With RPBE, we obtain for In5GaPAs5 (P3m1) ((0001) in-plane biaxial strain of +1.5%) (remark: doubtful: the gap is so narrow that the bands may be crossed or inverted) a theoretical E_gap of 0.07 eV. Calculations on MgHgAsBr (R3m) with PBE+D3(BJ) yield a theoretical E_gap of 0.00 eV. With r2SCAN, we obtain for RbC8 (Fddd) (16 GPa) a theoretical E_gap of 0.00 eV. When RbC8 (Fddd) at ambient pressure is measured, the band gap is 0 eV (a metal, no gap). With HSE06, we obtain for HfSnS4 (P-3m1) a theoretical E_gap of 1.74 eV. Calculations on Rh2Al5 (P63/mmc) with PBE yield a theoretical E_gap of 0.00 eV. With AM05, we obtain for SrZnOsO4 (I4mm) (6 GPa) a theoretical E_gap of 0.00 eV. With rSCAN, we obtain for Ca3In (Fm-3m) a theoretical E_gap of 0.00 eV. Calculations on HfZr4TiN6 (Pm) with HSE06 yield a theoretical E_gap of 0.00 eV. Calculations on NaCl-type SrSe (+2.4% [001] uniaxial strain, lateral dimensions fixed) with PBE+D3(BJ) yield a theoretical E_gap of 2.20 eV. Experiment gives unstrained SrSe (NaCl structure, Fm-3m) a band gap of 3.81 eV (2 K, indirect, X-Gamma). Calculations on InGaAl2Sb4 (Pmm2) with PBE yield a theoretical E_gap of 0.51 eV. With PBE, we obtain for Co3NiSi8 (C2/m) (+3% biaxial strain in the (100) plane) a theoretical E_gap of 0.00 eV. Calculations on BAs (F-43m) (constrained to the BP lattice) with PBE yield a theoretical E_gap of 1.05 eV. Experimentally, unstrained BAs (F-43m) has a band gap of 1.8 eV (approximate value). With PBEsol, we obtain for ScInN2 (C2/m) (+2% (001) biaxial strain, out-of-plane dimension fixed) a theoretical E_gap of 1.70 eV. With PBE, we obtain for NiPb2 (Pnnm) (on the lattice of NiSb2) a theoretical E_gap of 0.00 eV. Calculations on Au3TaS2Te2 (Cmm2) ((010) in-plane biaxial strain of -0.8%) with HSE06@PBE yield a theoretical E_gap of 1.40 eV. With PBEsol, we obtain for Ga5P2As3 (Cm) (+4.5% uniaxial strain along [100], other dimensions held) a theoretical E_gap of 0.44 eV. As measured, unstrained GaAs0.6P0.4 (alloy, F-43m) has a band gap of 1.91 eV (300 K). Calculations on alpha-quartz GeO2 (P3121) with GW (G0W0 from PBE) yield a theoretical E_gap of 5.71 eV. When it is measured, the band gap is 6.6 eV (hexagonal, quartz type). Calculations on CaIrS2O (Cmcm) (10 GPa) with PBE yield a theoretical E_gap of 0.00 eV. Calculations on HgPBr (Cm) ((001) in-plane biaxial strain of -1.5%) with LDA yield a theoretical E_gap of 0.00 eV. Calculations on Sr2TiSnO6 (P4/mmm) (4 GPa) with PBEsol yield a theoretical E_gap of 3.02 eV. With PBE, we obtain for Pb3Si5 (Pmm2) (+0.5% uniaxial strain along [100]) a theoretical E_gap of 0.00 eV. Calculations on Hf3ScTi4Si8 (Pm) with WC yield a theoretical E_gap of 0.00 eV. With PBE0@PBE, we obtain for rock-salt KCl (Fm-3m) a theoretical E_gap of 7.10 eV. Experiment gives it a band gap of 8.5 eV (NaCl structure, approximate value). With PBE+D3(BJ), we obtain for epsilon-GaSe (-1.2% strain applied along the [11-20] axis) a theoretical E_gap of 0.89 eV. Experimentally, unstrained GaSe (P-6m2) has a band gap of 2.0 eV (300 K).